DFT results

LDA (VWN) gives CeSb (Fm-3m) a net magnetic moment μ of 0.39 Bohr magnetons per atom. In experiments on it, the saturation moment per atom is 1 μB (field-aligned paramagnetic phase above the 1/3 plateau, single crystal, SQUID magnetometry).
optB86b-vdW gives FePtPd6Ni8 (Cmmm) a net magnetic moment μ of 0.66 Bohr magnetons per atom.
PBEsol+SOC gives the orthorhombic ErPt (100) surface (Pnma) (3.5 Å thick layer) a net magnetic moment μ of 1.20 Bohr magnetons per atom.
r2SCAN gives the (100) surface of Ca2CuF8 (C2/m) (8.9 Å film) a net magnetic moment μ of 0.09 Bohr magnetons per atom.
HSE06 gives the (10-10) surface of Co3PtNi3 (P63/m) (11.5 Å film) a net magnetic moment μ of 1.30 Bohr magnetons per atom.
PBEsol predicts that the (010) surface of IrNi5 (Cm) (3.8 Å film) has a net magnetic moment μ of 0.73 Bohr magnetons per atom.
LDA+U gives orthorhombic VOF2 (Imm2) a net magnetic moment μ of 0.25 Bohr magnetons per atom.
PBEsol gives the orthorhombic CoIn2 (010) surface (Fddd) (9.4 Å thick layer) a net magnetic moment μ of 0.25 Bohr magnetons per atom.
r2SCAN gives Rh2CoSn (I4/mmm) a net magnetic moment μ of 0.55 Bohr magnetons per atom. Experiment gives it a saturation moment per atom of 0.61 μB.
r²SCAN+D3(BJ) predicts that a 2D sheet of monoclinic Hf2VS3Se3 (Cm) (2L) has a net magnetic moment μ of 0.12 Bohr magnetons per atom.
r2SCAN gives tetragonal Co2ZnAl3 (P4/mmm) a net magnetic moment μ of 0.20 Bohr magnetons per atom.
r2SCAN predicts that cubic K2MnI6 (Fm-3m) has a net magnetic moment μ of 0.35 Bohr magnetons per atom.
r2SCAN gives the trigonal Ru5Co3 (11-20) surface (P3m1) (4.0 Å thick layer) a net magnetic moment μ of 1.15 Bohr magnetons per atom.
PBEsol predicts that the tetragonal UPAs (100) surface (P4/nmm) (3.8 Å thick layer) has a net magnetic moment μ of 0.00 Bohr magnetons per atom.
optB88-vdW gives a thin (0001)-oriented layer of VCo3 (thickness t ≈ 14 Å) (remark: doubtful) a net magnetic moment μ of 0.29 Bohr magnetons per atom.
PBEsol predicts that the hexagonal YVN2 (11-20) surface (P6_3/mmc) (7.7 Å thick layer) has a net magnetic moment μ of 0.12 Bohr magnetons per atom.
r2SCAN gives the cubic UNi2Sn (110) surface (Fm-3m) (9.0 Å thick layer) a net magnetic moment μ of 0.48 Bohr magnetons per atom.
HSE12s gives the orthorhombic TlMnCl3 (001) surface (Pnma) (21.7 Å thick layer) a net magnetic moment μ of 1.00 Bohr magnetons per atom.
BLYP predicts that the monoclinic Sc2MnFeCGe2 (010) surface (Cm) (7.3 Å thick layer) has a net magnetic moment μ of 0.33 Bohr magnetons per atom.
r2SCAN predicts that the tetragonal Ni8Sb (001) surface (I4/mmm) (7.2 Å thick layer) (remark: doubtful) has a net magnetic moment μ of 0.50 Bohr magnetons per atom.
r2SCAN gives CoPt2Ni4 (C2/m) a net magnetic moment μ of 0.79 Bohr magnetons per atom.
HSE06+D3(BJ) gives triclinic TaVSn2Se8 (P-1) a net magnetic moment μ of 0.16 Bohr magnetons per atom.
PBEsol gives the orthorhombic Ti2Co3Al (100) surface (Cmmm) (6.2 Å thick layer) a net magnetic moment μ of 0.00 Bohr magnetons per atom.
LDA predicts that monoclinic CuAgSn2Zn2Mn2Se8 (C2) has a net magnetic moment μ of 0.54 Bohr magnetons per atom.